Calculated properties

BaAg2S2 [P-3m1] / PBEsol (remark: doubtful) / static dielectric constant: 15.3
Au [Fm-3m], at 7.5 GPa / LDA / density of states within about 0.2 eV of the Fermi level: 0.274 states/eV per atom / mean Fermi velocity: 13.63 10⁵ m/s
LaYAl2O6 [P4/mmm] / SevenNet-l3i5 (machine-learned potential) / elastic constant C44: 135.3 GPa / Poisson's ratio (Hill average): 0.257 / longitudinal speed of sound in a polycrystal: 7.745 km/s / transverse speed of sound in a polycrystal: 4.428 km/s / elastic Debye temperature: 664.9 K
MnFePtPd5 [Pmmm] / PBEsol / net magnetic moment: 1.09 μB/atom
LuTlPI [R3m] / PBE+D3(BJ) / lowest optical phonon at the zone centre (negative if imaginary): 47.60 cm⁻¹
In4P3As [R3m], +1.12% shear strain between [1-100] and [0001] / PBEsol / theoretical band gap: 0.20 eV
Pt3TeS2Se3, 2D form, -2% in-plane biaxial strain / LDA / electron affinity: 4.48 eV
magnesia (MgO) [P4/mmm] / rev-vdW-DF2 / formation energy: -2.49 eV/atom; vs experimental value: MgO (periclase, Fm-3m): formation enthalpy -143.84 kcal/mol
In3GaSe3S, sheet, +2.4% biaxial strain in its plane / LDA / ionization energy: 6.11 eV
In2AlP2Sb [I-4m2], +0.75% isotropic strain within the (001) plane / HSE06@PBE / theoretical band gap: 0.88 eV
ordered CdS0.5Se0.5, 2D form / LDA (remark: doubtful) / electron affinity: 4.97 eV
InAlO3 [P6_3/mmc], +1.5% biaxial strain in (0001), no Poisson relaxation / PBEsol / theoretical smallest direct gap: 2.379 eV
ordered Cd0.5Hg0.5Te [Pmn2_1] / PBE / lowest optical phonon at the zone centre (negative if imaginary): 20.76 cm⁻¹
HfV2O6 [C222] / r2SCAN / net magnetic moment: 0.22 μB/atom
FePt3 [P4/mmm], +1.5% isotropic strain within the (001) plane / MEAM (force field) / volume: 14.3 Å³/atom; vs experimental value: unstrained FePt3 (Pm-3m): volume 14.42 Å³/atom (diffraction)
low-temperature 4H-strontium manganite / PBEsol (remark: not the ground state) / volume: 11.6 Å³/atom; vs experimental value: SrMnO3 (P63/mmc): volume 11.64 Å³/atom (diffraction)
CaF2-type nickel disilicide / PBEsol / density of states within about 0.2 eV of the Fermi level: 0.298 states/eV per atom / mean Fermi velocity: 6.612 10⁵ m/s
HfSnO4 [P-42_1m] / r2SCAN / volume: 12.4 Å³/atom
ordered Ge0.125Si0.875 [Amm2] / GFN1-xTB (tight binding) / lowest optical phonon at the zone centre (negative if imaginary): 77.18 cm⁻¹
FeSb2S4 [Pnma], under an applied pressure of 3 GPa / PBEsol (remark: doubtful) / volume: 18.1 Å³/atom; vs experimental value: FeSb2S4 (Pnma) at ambient pressure: volume 21.77 Å³/atom (diffraction)
CaGeCl4 [P4/nmm] / optB88-vdW / volume: 24.5 Å³/atom
Al3V2As3 [R32], spin polarization neglected / PBE (remark: doubtful: it includes the strain energy of another functional's geometry) / energy relative to the ferromagnetic start: 94.06 meV per V atom
NaICl2 [R-3m] / LDA / volume: 27.3 Å³/atom
Zr4CN3 [Pm-3m] / LDA / Poisson's ratio (Hill average): 0.235 / longitudinal speed of sound in a polycrystal: 8.388 km/s / transverse speed of sound in a polycrystal: 4.935 km/s / elastic Debye temperature: 715.7 K
Si3H [P-3m1], -2% biaxial strain in the (0001) plane / LDA / lowest optical phonon at the zone centre (negative if imaginary): 76.63 cm⁻¹
WMoSi2C4 [P3m1], +0.5% isotropic strain within the (0001) plane / LDA / density of states within about 0.2 eV of the Fermi level: 0.379 states/eV per atom
trigonal tellurium [P3_121] / PBEsol (remark: without LO-TO splitting) / highest zone-center phonon frequency: 126 cm-1; vs experimental value: highest zone-centre phonon 141 cm⁻¹ (Raman at room temperature)
lead titanium oxide (PbTiO3) [Amm2] / PBE / density: 7.706 g/cm³ / mean distance to the nearest neighbour: 1.981 Å / lattice constant a: 3.907 Å / lattice constant b: 5.699 Å / lattice constant c: 5.867 Å / mean distance from the Ti site to its 6 nearest neighbours: 2.033 Å; vs experimental value: PbTiO3 (P4mm): density 7.9 g/cm³ (single crystal)
europium digermanide (EuGe2) [P6/mmm], +1% isotropic strain within the (0001) plane / LDA / mean Fermi velocity: 3.163 10⁵ m/s / largest spin moment on one atom: 6.494 μB / energy relative to the unstrained cell: 2.026 meV/atom / mean in-plane stress, positive in tension: 1.581 GPa
ScMnGe2Si [Cmmm] / PBE / lattice constant a: 4.122 Å / lattice constant b: 21.69 Å / lattice constant c: 3.838 Å
HfSi3C4 [P3m1], under an applied pressure of 15 GPa / HSE06@PBE / theoretical band gap: 1.77 eV
scandium aluminate (ScAlO3) [C2/m], +1.5% isotropic strain within the (001) plane / rigid-ion Morse (force field) / volume: 11.1 Å³/atom; vs experimental value: unstrained ScAlO3 (Pnma): volume 9.30 Å³/atom (293 K, diffraction)